{"formula": "NbVAl6", "sg": "P4/mmm", "case": "neutral Al vacancy (next to 8 Al, 2 Nb and 2 V), 32-atom cell", "xc": "r²SCAN", "average outward relaxation of the first-neighbor shell around the defect [Å]": -0.048, "displacement d_max of the most displaced host atom [Å]": 0.130}
{"formula": "trigonal LuLa5O9", "sg": "P3m1, trigonal", "case": "neutral oxygen monovacancy (site 8 of 9), calculated in a cell of 45 atoms", "xc": "r2SCAN0", "calculated maximum gap around the Fermi energy [eV]": 4.335, "calculated HOMO-LUMO energy gap ΔEHL [eV]": 1.366}
{"formula": "Li3BaNb4O12", "sg": "Im-3", "case": "neutral O vacancy, 40-atom cell", "xc": "GGA-PBEsol", "average DOS within approximately ±0.4 eV of the Fermi level [states/eV per atom]": 0.221}
{"formula": "(001)-oriented cubic Pd2Mo3N surface", "sg": "P4132, cubic", "case": "thickness t = 6.8 Å", "xc": "r²SCAN", "work function φ [eV]": 4.35}
{"formula": "monoclinic FeCsI3", "sg": "C2/m, monoclinic", "xc": "SevenNet-l3i5 (machine-learned potential)", "E_f [eV atom⁻¹]": -0.86}
{"formula": "(100)-oriented orthorhombic Al2Ni3 surface", "sg": "Fdd2, orthorhombic", "case": "thickness t = 8.4 Å", "xc": "GGA-PBEsol", "work function φ [eV]": 4.82}
{"formula": "Sn3Se4", "sg": "R-3m", "xc": "HSE", "remark": "doubtful: it includes the strain energy of another functional's geometry", "E_f [eV atom⁻¹]": -0.35}
{"formula": "(110)-oriented orthorhombic AlRbS2 surface", "sg": "Ama2, orthorhombic", "case": "thickness t = 13.1 Å", "xc": "HSE12+SOC", "calculated bandgap energy [eV]": 4.01}
{"formula": "mu-phase Ni6Ta7", "xc": "GGA-PBEsol", "C33 [GPa]": 410.3, "C44 [GPa]": 85.20, "Hill-averaged Poisson ratio": 0.303, "vL (polycrystal) [km/s]": 5.063, "aggregate shear-wave velocity VS [km/s]": 2.693, "θD from the mean sound velocity [K]": 371.2}
{"formula": "HgSnS", "sg": "P21/m", "case": "(010) surface, 9.9 Å film", "xc": "r²SCAN", "conduction band minimum below the vacuum level [eV]": 3.99}
{"formula": "tetragonal ordered MgSn0.5Si0.5N2", "sg": "I-42m, tetragonal", "case": "aluminum incorporated on the silicon sublattice, on 1 of 5 sublattice sites", "xc": "r²SCAN", "substitution energy E_sub [eV]": 1.81}
{"formula": "tetragonal Ni3IrY2As4", "sg": "P-4m2, tetragonal", "xc": "r²SCAN", "average DOS within approximately ±0.4 eV of the Fermi level [states/eV per atom]": 0.471}
{"formula": "Au6Cu5", "sg": "Immm", "case": "(001) surface, 17.8 Å film", "xc": "r2SCAN+SOC", "average DOS within approximately ±0.2 eV of the Fermi level [states/eV per atom]": 0.296}
{"formula": "(010)-oriented orthorhombic Ag2GeS2Te surface", "sg": "Imm2, orthorhombic", "case": "thickness t = 17.8 Å", "xc": "r2SCAN+D3(BJ)", "ionisation energy [eV]": 5.15}
{"formula": "La2AsSb", "sg": "P63/mmc", "xc": "GGA-PBEsol", "average DOS within approximately ±0.2 eV of the Fermi level [states/eV per atom]": 0.212, "isotropic shear modulus μ (Hill approximation) [GPa]": 32.10, "VRH-averaged elastic modulus E [GPa]": 82.28, "C11 [GPa]": 92.61, "C12 [GPa]": 42.86, "C13 [GPa]": 46.99}
{"formula": "(110)-oriented orthorhombic LiHTe surface", "sg": "Pmc21, orthorhombic", "case": "thickness t = 11.2 Å", "xc": "PBEsol+D3(BJ)", "remark": "doubtful: it includes the strain energy of another functional's geometry", "surface energy γ [J/m²]": 0.31}
{"formula": "monoclinic Ir3Ru", "sg": "C2/m, monoclinic", "xc": "r2SCAN+D3(BJ)-ATM+SOC", "average DOS within approximately ±0.4 eV of the Fermi level [states/eV per atom]": 0.880}
{"formula": "rhombohedral Au4GeP10", "sg": "R3m, rhombohedral", "case": "neutral gold monovacancy (4-fold site), calculated in a cell of 30 atoms", "xc": "r²SCAN", "average outward relaxation of the first-neighbor shell around the defect [Å]": -0.133, "displacement d_max of the most displaced host atom [Å]": 0.147}
{"formula": "(110)-oriented tetragonal FeRu2Nb surface", "sg": "P4/mmm, tetragonal", "case": "thickness t = 11.0 Å", "xc": "r²SCAN", "average DOS within approximately ±0.2 eV of the Fermi level [states/eV per atom]": 0.606, "spin polarization near the Fermi level [%]": -1.58, "maximum local spin moment [Bohr magnetons]": 3.441}
{"formula": "orthorhombic ordered Ta1.5Nb0.5V3Si3", "sg": "Amm2, orthorhombic", "case": "lead incorporated on the vanadium sublattice (14-fold site), 8.33% Pb doping", "xc": "r²SCAN", "average DOS within approximately ±0.4 eV of the Fermi level [states/eV per atom]": 0.663}
{"formula": "rhombohedral Be2H4BNO3F2", "sg": "R3, rhombohedral", "case": "neutral native beryllium interstitial, calculated in a cell of 52 atoms", "experiment": "undoped Be2H4BNO3F2 (R32): optical gap = 8.12 eV (UV absorption edge)", "xc": "HSE06+D3(BJ)", "calculated maximum gap around the Fermi energy [eV]": 7.034, "calculated HOMO-LUMO energy gap ΔEHL [eV]": 7.034}
{"formula": "monoclinic NbB4", "sg": "C2/m, monoclinic", "xc": "r²SCAN", "mass density [g cm⁻³]": 4.960, "average nearest-neighbor distance [Å]": 1.905, "average distance from Nb to its 12 nearest neighbors [Å]": 2.340}
{"formula": "(001)-oriented tetragonal ordered Sr0.8Ca0.2O surface", "sg": "I4/m, tetragonal", "case": "thickness t = 5.1 Å", "xc": "rigid-ion Morse (force field)", "surface energy γ [J/m²]": 0.61}
{"formula": "(110)-oriented tetragonal ordered W0.5Mo0.5Al surface", "sg": "P4mm, tetragonal", "case": "thickness t = 11.4 Å", "xc": "HSE", "average DOS within approximately ±0.2 eV of the Fermi level [states/eV per atom]": 0.342}
{"formula": "Ba4Hg2As3P", "sg": "Cm", "xc": "MACE-MPA-0 (machine-learned potential)", "E_f [eV atom⁻¹]": -0.84}
{"formula": "tetragonal CaCs2Cl4", "sg": "I4/mmm, tetragonal", "xc": "HSE", "calculated bandgap energy [eV]": 6.37}
{"formula": "Sr3GeO5", "sg": "P-43m", "case": "neutral Ge vacancy, 36-atom cell, from the pure elements", "xc": "MACE-MPA-0+D3(BJ) (machine-learned potential)", "formation energy E_f [eV]": 10.18}
{"formula": "(100)-oriented tetragonal actinium oxybromide surface", "sg": "P4/nmm, tetragonal", "case": "thickness t = 6.4 Å", "xc": "GGA-PBEsol", "conduction band minimum below the vacuum level [eV]": 1.71}
{"formula": "Ti3Cr3CN5", "sg": "P3m1", "case": "neutral Cr vacancy (site 3 of 3), 48-atom cell", "xc": "DFT-LDA", "remark": "not the ground state", "average DOS within approximately ±0.4 eV of the Fermi level [states/eV per atom]": 0.638, "spin polarization near the Fermi level [%]": 37.57, "net spin magnetic moment per cell [Bohr magnetons]": 21.64, "maximum local spin moment [Bohr magnetons]": 2.375}
{"formula": "LiAuP2", "sg": "Cc", "xc": "GGA-PBEsol", "lattice parameter a [Å]": 6.364, "b [Å]": 9.453, "cell length c [Å]": 5.351}
{"formula": "tetragonal Ni4CoSi10", "sg": "I4/m, tetragonal", "xc": "OFR2", "remark": "doubtful: it includes the strain energy of another functional's geometry", "E_f [eV atom⁻¹]": -0.41}
{"formula": "triclinic Au13Pt2", "sg": "P-1, triclinic", "xc": "r²SCAN", "lattice parameter a [Å]": 5.033, "b [Å]": 7.090, "cell length c [Å]": 7.631}